Computed values

orthorhombic GeSi5 [Imm2] (pressure: 4 GPa) was studied in GFN1-xTB (tight binding), where its atomic volume equals 21.4 A^3/atom.

Measurements on CsH (Fm-3m) find a volume of 32.40 Å³/atom (diffraction). Within DFT-r2SCAN, rock-salt CsH [Fm-3m] is found to have an atomic volume of 32.5 A^3/atom.

wurtzite SiGe [P63mc] was studied in DFT-PBEsol, where its atomic volume equals 21.2 A^3/atom.

Within DFT-PBE, TaReS4 [P-6m2] is found to have a density of states within about 0.2 eV of the Fermi energy of 0.711 states/eV per atom.

trigonal VSnSe4 [P-3m1] (+3.6% [1-100]/[0001] shear strain) was studied in LDA (VWN), where its density of states within about 0.2 eV of the Fermi energy equals 0.463 states/eV per atom, its degree of spin polarisation around E_F equals 63.42 % and its largest local spin magnetic moment μ_spin equals 1.178 μB.

Within WC, trigonal PbSi3C3Sn [P3m1] is found to have a density of states within about 0.2 eV of the Fermi energy of 0.215 states/eV per atom.

Pb2HfSnO6 [I4mm] (at 6 GPa) was studied in mBJ, where its m_e* equals 0.36 m0.

Fe5Ni [Cmmm] (-0.5% uniaxial strain along [100]) was studied in DFT-PBEsol, where its magnetization M equals 1.93 μB per atom.